With r²SCAN, we obtain for Ba2Cu3Ag [P-3m1] a net magnetic moment of 0.00 μB/atom.
Calculations on orthorhombic ScHoB4 [Pmmm] with r²SCAN yield a formation energy of -0.77 eV/atom.
With r2SCAN+U, we obtain for monoclinic Mn2O3 [C2/c] a largest atomic moment of 3.29 μB, a magnetisation of 0.00 T and a lead of parallel spins over the best other order of -14.7 meV per magnetic atom. Measurements on Mn2O3 (Pbca) find an ordered moment of 3.1 μB (for Mn, 2 K, neutron powder diffraction).
With the learned potential PET-MAD, we obtain for orthorhombic BiAcI [Cmcm] a height above the crystal of the lowest other structure found, in a learned potential at its own relaxed structures of 68 meV per atom.
With HSE, we obtain for CaNb2O4 [Pbcm] a theoretical band gap of 2.09 eV.
With PBEsol, quasi-harmonic to first order, we obtain for Tm2Cd4Zn3 [C2/m] a mean linear thermal expansion at 300 K by PBEsol of 18.3 10⁻⁶/K, a mean Grüneisen parameter at 300 K by PBEsol of 1.92 and a thermal pressure coefficient at 300 K by PBEsol of 4.06 MPa/K.
With r2SCAN+rVV10, we obtain for monoclinic CdY4Cl12 [C2/m] a formation energy of -2.45 eV/atom.
Calculations on hexagonal ordered CeGe0.5Si1.5 [P-6m2] with GGA-PBEsol yield a phonon-limited resistivity at 300 K of 24.3 μΩ cm.
Calculations on triclinic SbNF8 [P1] with r2SCAN+D4 yield a net magnetic moment of 0.00 μB/atom.
Calculations on tetragonal TiLi2N2 [I-42d] with r2SCAN+rVV10 yield a density of 2.85 g/cm³, an energy above competing phases of 85 meV/atom and a cohesive energy of 4.74 eV/atom.
Calculations on tetragonal Ta8Hf [I4/mmm] (wavelength: 885, thickness: 10) with r²SCAN yield a least plasma energy over polarisations of 5.54 eV, a reflectance at 885 nm of 86 %, a plasmonic quality −ε1/ε2 at 885 nm of 2.26, a lightness L* of 70, a redness a* of 13 and a yellowness b* of 2.
Calculations on trigonal Al2Au2Mg [P-3m1] with r²SCAN yield a net magnetic moment of 0.00 μB/atom.
With r²SCAN, we obtain for RbLiHfF6 [Pnma] a density of 4.51 g/cm³, an energy above competing phases of 14 meV/atom and a cohesive energy of 5.25 eV/atom.
Calculations on TlFeSe2 [C2/m] with r2SCAN+rVV10 yield a density of 6.70 g/cm³, an energy above competing phases of -71 meV/atom and a cohesive energy of 3.63 eV/atom.
Calculations on triclinic NbS2Br2 [P-1] with r2SCAN+D4 yield a holes' least distance to the next band, among the states near their edge of 0.71 eV, a hole mass in the lightest direction of 1.47 mₑ, a hole mass in the heaviest direction of 10.59 mₑ, a holes' distance to the next band at their edge of 1.13 eV, a distance from the electrons' edge to the other spin's of 0.00 eV and a distance from the holes' edge to the other spin's of 0.00 eV.
With r2SCAN, for the best-conducting or the mean polarisation, we obtain for TlWO3 [Pm-3m] an energy of the lowest plasmon for the best-conducting or the mean polarisation of 1.85 eV.
Calculations on chalcopyrite SnZnSb2 with HSE yield a theoretical band gap of 0.49 eV. Experimentally, SnZnSb2 (I-42d) has a band gap of 0.4 eV (chalcopyrite, 298 K).
Calculations on monoclinic TiMoO10P2 [C2/c] with r2SCAN+rVV10 yield a change of the mean refractive index with pressure of 17.32 10⁻³ per GPa, a largest stress-optic coefficient of 15.77 per TPa, a largest acousto-optic figure of merit for longitudinal sound of 59.4 10⁻¹⁵ s³/kg and a largest Brillouin figure n⁷p²/ρv of 589 10⁻⁹ m² s/kg.
Calculations on monoclinic RuRe2B [C2/m] with time-dependent LDA yield a main peak of electron energy loss by TDDFT of 29.2 eV.
Calculations on BiCr3S6 [C2/m] with r2SCAN+rVV10 yield a mean electron effective mass of 0.34 m_e.
Calculations on brannerite-type CdV2O6 [C2/m] with r²SCAN (remark: without LO-TO splitting) yield a highest zone-center phonon frequency of 918 cm-1.
With r²SCAN, we obtain for tetragonal MoGe2 a phonon-limited resistivity at 300 K of 26.7 μΩ cm. In experiments on MoGe2 (phase not stated), the resistivity is 153 μΩ cm.
With the Wannier-Mott model (on r2SCAN's masses and permittivity), we obtain for monoclinic Mg5SrAs4 [P2/m] a radius of the exciton by the Wannier-Mott model of 24.2 Å and a binding energy of the exciton by the Wannier-Mott model of 0.040 eV.
With r²SCAN, we obtain for α-GaPO4 [P3121] a volume of 12.8 Å³/atom. Experimentally, it has a volume of 12.74 Å³/atom (293 K, diffraction).